1. Mo₄Rh₅Zn in No. 123: MACE-MPA-0 (machine-learned potential) average volume per atom 15 Å³/atom
2. CdZn₃Te₄(112̄0) slab in No. 160, film 10.9 angstroms in thickness: bond-order (force field) surface formation energy 0.7 J m-2
3. Mg₂ZrTi(110) slab in No. 99, film 8.4 angstroms in thickness: PBEsol DOS near E_F (about ±0.2 eV) 1.179 states/eV per atom
4. epsilon-FeSi, iron-site titanium, dopant: Ti, 12.5%: r²SCAN a-axis lattice constant 4.470 Å, ⟨d_NN⟩ (dopant site, 13-fold coordination) 2.572 Å, lattice volume change on a per-atom basis 4.626 %
5. Fe₇GaAl₄(101̄0) slab in No. 164, film 10.5 angstroms in thickness: HISS net magnetic moment μ 1.6 μB per atom
6. Ag2ZnSnS4 in Pmc21: r2SCAN-L (remark: doubtful) m_h* (harmonic average over directions) 0.437 m_0
7. ZnPb₃Se₄ in No. 221: MACE-MPA-0 (machine-learned potential) bulk elastic modulus 47 GPa
8. La₃Zn₂Al(110) slab in No. 123, film 5.2 angstroms in thickness: optB88-vdW (remark: doubtful: it includes the strain energy of another functional's geometry) surface formation energy 0.9 J m-2
9. Heusler MnCu₂In(110) slab, film 6.5 angstroms in thickness: r²SCAN net magnetic moment μ 1.0 μB per atom
10. SrCa₅Ag₆ in No. 10: PBEsol DOS near E_F (about ±0.4 eV) 0.672 states/eV per atom
11. PdIn in No. 12, indium-site lead (next to 5 In and 6 Pd), 1 out of 15: r²SCAN energy of substitution 0.7 eV
12. Al₃PAs₂ in No. 44: r²SCAN (remark: doubtful) m_e* 0.32 m_0
13. Ca₂RuIrSn₄ in No. 6: BEEF-vdW computed energy gap 0.0 eV
14. LaRhPF in No. 129: r²SCAN average volume per atom 17 Å³/atom
15. NbW₃Co₈ in No. 115: HSE06 net magnetic moment μ 1.6 μB per atom
16. Os₂SiGe in No. 4: LDA computed energy gap 0.3 eV
17. Rb₂ScAgF₆ in No. 139: HSE12s computed maximum gap around the Fermi energy 5.587 eV, computed E_LUMO − E_HOMO 5.587 eV
18. SrMgSn in Pnma, (100) surface, 16.2 Å film: r²SCAN ionisation energy 4.2 eV
19. ZnCN2 in I-42d, Hg substituting for Zn, 1 in 12: PET-OMat-S+D3(BJ) (machine-learned potential) energy of substitution 2.2 eV
20. In₂GaAs₂Sb in No. 164: PBEsol DOS near E_F (about ±0.4 eV) 0.474 states/eV per atom
21. Ir₃In₇ in No. 229, neutral indium self-interstitial, 40-atom simulation cell: r²SCAN maximum atomic displacement in the host lattice 0.274 Å
22. Na2WO4 in R-3: PBEsol static dielectric constant κ 4 [experimental value: Na2WO4 (Fd-3m): static permittivity 5.6 (powder, microwave dielectric measurement at 13.1 GHz)]
23. NaLi₂CrO₄ in No. 121, sodium-site magnesium, 1 out of 4: AM05 computed maximum gap around the Fermi energy 2.407 eV, computed E_LUMO − E_HOMO 0.000 eV
24. W4Mo in I4/m, V substituting for Mo, 1 in 5: r²SCAN a-axis lattice constant 7.064 Å, unit cell dimension c 3.159 Å, ⟨d_NN⟩ (dopant site, 8-fold coordination) 2.720 Å, lattice volume change on a per-atom basis -0.614 %